Calculated properties

CrRb2F5 (No. 123) was studied in r2SCAN+U, where its total magnetic moment per atom equals 0.00 μB/atom.
AuLiF2 (No. 194) was studied in r2SCAN meta-GGA, where its total magnetic moment per atom equals 0.00 μB/atom.
AgLi2B2 (No. 166) was studied in r2SCAN meta-GGA, where its calculated density equals 4.04 g cm⁻³, its energy above the lowest-energy combination of other phases equals 51 meV per atom, its cohesive energy equals 3.85 eV atom⁻¹ and its D(EF) equals 0.18 per eV per atom.
Ag5Li7S6 (No. 1) was studied in r2SCAN+rVV10, where its calculated direct gap Eg^dir equals 2.30 eV.
VNaN2 (No. 122) was studied in DFT (PBE), where its enthalpy of formation equals -0.72 eV atom⁻¹.
simple hexagonal P was studied in r2SCAN+rVV10, where its mean atomic volume equals 14.6 Å3/atom. Experiment gives P (Cmce) a volume of 19.03 Å³/atom (293 K, diffraction).
CuIrH8 (No. 82) was studied in r2SCAN+D4, where its total magnetic moment per atom equals 0.00 μB/atom.
Within DFT (PBE), LuCr(BO3)2 (R-3) is found to have an enthalpy of formation of -2.60 eV atom⁻¹.
Within r2SCAN meta-GGA, CoFe2H (No. 71) is found to have a calculated density of 7.73 g cm⁻³, an energy above the lowest-energy combination of other phases of 149 meV per atom, a cohesive energy of 4.07 eV atom⁻¹ and a D(EF) of 0.46 per eV per atom.
TiCe2B5 (No. 51) was studied in DFT (PBE), where its bulk modulus K equals 134 GPa.
Ca3O(CN2)2 (P-3m1) was studied in r2SCAN meta-GGA, where its calculated density equals 2.54 g cm⁻³, its energy above the lowest-energy combination of other phases equals 20 meV per atom and its cohesive energy equals 5.79 eV atom⁻¹.
CoFeLaB2 (No. 119) was studied in r2SCAN meta-GGA, where its calculated density equals 6.83 g cm⁻³, its energy above the lowest-energy combination of other phases equals 67 meV per atom, its cohesive energy equals 5.47 eV atom⁻¹ and its D(EF) equals 0.31 per eV per atom.